## ordered MgTe0.75S0.25 (P-4m2, no. 115), temperature: 300, grain: 20, mass of: S, mass: 79.0
Boltzmann equation in r2SCAN+rVV10, with S's mass set to 79 results
mean phonon thermal conductivity κ_ph for 20 nm grains at 300 K from the Boltzmann transport equation with r2SCAN force constants and an altered mass for one atomic species: 2.27 W/mK

## SrCuO2 (Cmcm)
r2SCAN+U results
G: 48 GPa
Young's modulus (Y): 125 GPa

## Zn2Ti3O8 (P63mc, no. 186)
r2SCAN+U results
volume per atom: 10.9 A^3/atom

## Y5Al2Te2 (Cmce, no. 64)
r2SCAN results
enthalpy of formation: -0.96 eV atom⁻¹

## Sc2SbS (Pnma, no. 62)
the Boltzmann equation for a metal (r2SCAN, scaled by Ziman's formula, with PBEsol's spin-orbit correction) results
phonon contribution to the resistivity at 77 K from Ziman's formula with the r2SCAN functional and any spin-orbit coupling (SOC) correction: 5.11 micro-ohm cm

## ScHf5Si4(102) surface (Amm2, no. 38)
r2SCAN results
surface energy per unit area: 2.09 J m-2

## Ba3MgRe2O9 (P-3m1, no. 164)
r2SCAN with the gap of HSE06, with independent particles results
193 nm k value of the film: 0.69
film n at 193 nm: 1.50

## Sc2NCl2 (P-3m1, no. 164)
vdW-DF3-opt2 results
magnetic moment: 0.00 μB per atom

## CdAu2O4 (I41/amd, no. 141)
r2SCAN+U results
G: 16 GPa
Young's modulus (Y): 43 GPa

## Ni9O10 (P-1, no. 2)
r2SCAN results
G: 94 GPa
Young's modulus (Y): 243 GPa

## Zr3TiGe4O12 (Pm)
MPB, on r2SCAN with the gap of HSE06 results
min. pitch of two adjacent waveguides operating at 633 nm: 884 nm

## ordered Mg0.5Hg0.5Se0.5S0.5 (P3m1, no. 156), temperature: 900, bands: hse06, carriers: electrons, doping: 19
AMSET without the carriers' screening of phonons (r2SCAN's bands fitted to HSE06's, with spin-orbit coupling) results
AMSET electron drift mobility at T = 900 K: 47 cm²/Vs
AMSET-calculated n-type mobility at 900 K along the axis with the second-highest mobility: 50 cm²/Vs
relative contribution of polar optical phonons to electron scattering in the pure crystal at 900 K: 96 %
polar optical phonon scattering rate of electrons in the pure crystal at 900 K: 206.9 per ps
μ_e (n = 10¹⁹ cm⁻³, 900 K, AMSET): 42 cm²/Vs
electrical conductivity at an electron concentration of 10¹⁹ cm⁻³ and 900 K (AMSET): 67 S/cm

## LiGaSi2O6 (C2/c, no. 15)
r2SCAN+rVV10 results
volume per atom: 10.1 A^3/atom
lab value: volume = 10.13 Å³/atom (323 K, diffraction)

## FeAs2(110) surface (Pnnm, no. 58), NM calculation
r2SCAN results
surface energy per unit area: 1.66 J m-2

## Ag2SnSeS2 (Cmc21, no. 36)
r2SCAN+rVV10 results
G: 11 GPa
Young's modulus (Y): 30 GPa

## CdSb4Te7(10-13) surface (P-3m1, no. 164)
r2SCAN+D4 results
surface energy per unit area: 0.37 J m-2